DFT results

formula  space group  case  measured  theory  remark  result
half-Heusler NbFeBi  F$\bar{4}$3m, #216  -  -  BLYP  -  elastic constant C44 26.95 GPa; Poisson's ratio (Hill average) 0.348; longitudinal speed of sound in a polycrystal 4.265 km/s; transverse speed of sound in a polycrystal 2.057 km/s; elastic Debye temperature 254.7 K
rock-salt hafnium mononitride  -  -  C44 = 150 GPa (295 K, neutron scattering), Poisson's ratio = 0.25 (cubic), Debye temperature = 421 K (B1, calorimetric, computed per mole of metal atoms only, low-temperature specific heat)  LDA  -  elastic constant C44 130.4 GPa; Poisson's ratio (Hill average) 0.256; longitudinal speed of sound in a polycrystal 6.194 km/s; transverse speed of sound in a polycrystal 3.548 km/s; elastic Debye temperature 525.7 K
wurtzite InSb  P63mc  at 0.5 GPa  InSb (F-43m) at ambient pressure: longitudinal speed of sound = 3.4 km/s, transverse speed of sound = 1.91 km/s (293 K), Debye temperature = 206 K (calorimetric, limit T to 0 K); InSb (sphalerite, F-43m) at ambient pressure: Poisson's ratio = 0.27  MACE-MPA-0 (machine-learned potential)  -  elastic constant C44 16.62 GPa; Poisson's ratio (Hill average) 0.314; longitudinal speed of sound in a polycrystal 3.447 km/s; transverse speed of sound in a polycrystal 1.795 km/s; elastic Debye temperature 181.7 K
Al3 As2 P1  I$\bar{4}$m2, #119  -  -  GFN1-xTB (tight binding)  -  elastic constant C44 41.22 GPa; Poisson's ratio (Hill average) 0.301; Vickers hardness (empirical estimate) 4.718 GPa; longitudinal speed of sound in a polycrystal 5.714 km/s; transverse speed of sound in a polycrystal 3.047 km/s; elastic Debye temperature 364.3 K
ordered InTe$_{0.5}$Se$_{0.5}$  R3m, #160  -  -  rVV10  -  elastic constant C44 10.02 GPa; Poisson's ratio (Hill average) 0.281
LiPdZn2  Fm-3m  at 5 GPa  -  rev-vdW-DF2  -  elastic constant C44 75.23 GPa; Poisson's ratio (Hill average) 0.387
Al3 As2 Sb1  P3m1, #156  -  -  PET-OMat-S+D3(BJ) (machine-learned potential)  -  elastic constant C44 30.93 GPa
C4 Nb4 Ta3 W1  P3m1, #156  -  -  MACE-MPA-0 (machine-learned potential)  -  elastic constant C44 88.63 GPa
N8 Si3 Zr3  R3, #146  -  -  PET-OMat-S+D3(BJ) (machine-learned potential)  -  elastic constant C44 74.14 GPa
wurtzite mercuric telluride  -  -  HgTe (F-43m): Poisson's ratio = 0.35 (290 K, Hill average from single-crystal stiffnesses), longitudinal speed of sound = 2.76 km/s (298 K); HgTe (sphalerite, F-43m): Debye temperature = 142 K (0 K)  SevenNet-l3i5 (machine-learned potential)  -  elastic constant C44 10.22 GPa; Poisson's ratio (Hill average) 0.346; longitudinal speed of sound in a polycrystal 2.569 km/s; transverse speed of sound in a polycrystal 1.245 km/s; elastic Debye temperature 125.0 K
Al2 As5 Ga1 In2  R3m, #160  -  -  PET-MAD-S 1.6 (machine-learned potential)  -  elastic constant C44 29.54 GPa
As2 In6 P3 Sb1  P3m1, #156  -  -  MACE-MPA-0+D3(BJ) (machine-learned potential)  -  elastic constant C44 17.75 GPa
Cd1 Mg1 S3 Zn1  P3m1, #156  -  -  PET-OMAD-S+D3(BJ) (machine-learned potential)  -  elastic constant C44 15.43 GPa
As2 Ga5 P2 Sb1  R3m, #160  -  -  GFN1-xTB (tight binding)  -  elastic constant C44 24.76 GPa
hexagonal diamond silicon  -  -  Si (Fd-3m): Poisson's ratio = 0.22 (polycrystal, polysilicon), microindentation hardness = 11.27 GPa, longitudinal speed of sound = 9 km/s (anisotropic), transverse speed of sound = 5.33 km/s; Si (phase not stated): Debye temperature = 645 K (low-temperature value)  GFN1-xTB (tight binding)  -  elastic constant C44 34.58 GPa; Poisson's ratio (Hill average) 0.273; Vickers hardness (empirical estimate) 6.708 GPa; longitudinal speed of sound in a polycrystal 8.192 km/s; transverse speed of sound in a polycrystal 4.580 km/s; elastic Debye temperature 541.6 K
N5 Nb4 Ti1  I4/mmm, #139  -  -  MACE-MPA-0 (machine-learned potential)  -  elastic constant C44 71.77 GPa; Poisson's ratio (Hill average) 0.332; longitudinal speed of sound in a polycrystal 7.493 km/s; transverse speed of sound in a polycrystal 3.760 km/s; elastic Debye temperature 569.9 K
CrMoB4  P-6m2  -  -  PET-OMat-S (machine-learned potential)  -  elastic constant C44 216.6 GPa
Co7 Fe8 Ni1  P4/mmm, #123  -  -  MACE-MPA-0 (machine-learned potential)  -  elastic constant C44 140.8 GPa; Poisson's ratio (Hill average) 0.289; longitudinal speed of sound in a polycrystal 6.421 km/s; transverse speed of sound in a polycrystal 3.496 km/s; elastic Debye temperature 511.8 K
Ga2AlAs2Bi  I-4m2  -  -  GGA-PBE  doubtful  elastic constant C44 36.58 GPa; Poisson's ratio (Hill average) 0.264; longitudinal speed of sound in a polycrystal 4.074 km/s; transverse speed of sound in a polycrystal 2.306 km/s; elastic Debye temperature 255.7 K
Pr2AuO4  I4/mmm  -  -  SevenNet-l3i5 (machine-learned potential)  -  elastic constant C44 22.78 GPa
Sb1 Te1 Th1  P4/nmm, #129  -  -  PET-OMat-S (machine-learned potential)  -  elastic constant C44 31.85 GPa; Poisson's ratio (Hill average) 0.290; longitudinal speed of sound in a polycrystal 3.612 km/s; transverse speed of sound in a polycrystal 1.966 km/s; elastic Debye temperature 209.7 K
Ag1 Bi1 Cu1 Sn1  P3m1, #156  -  -  PET-OMat-S (machine-learned potential)  -  elastic constant C44 18.60 GPa; Poisson's ratio (Hill average) 0.382; longitudinal speed of sound in a polycrystal 2.868 km/s; transverse speed of sound in a polycrystal 1.253 km/s; elastic Debye temperature 147.8 K
Au1 Bi3 Cu2  P$\bar{3}$m1, #164  -  -  PET-OMat-S (machine-learned potential)  -  elastic constant C44 22.74 GPa; Poisson's ratio (Hill average) 0.382; longitudinal speed of sound in a polycrystal 2.828 km/s; transverse speed of sound in a polycrystal 1.235 km/s; elastic Debye temperature 145.2 K
PdS  P42/mmc  -  -  GGA-PBE  -  elastic constant C44 13.91 GPa; Poisson's ratio (Hill average) 0.402; longitudinal speed of sound in a polycrystal 4.617 km/s; transverse speed of sound in a polycrystal 1.867 km/s; elastic Debye temperature 233.7 K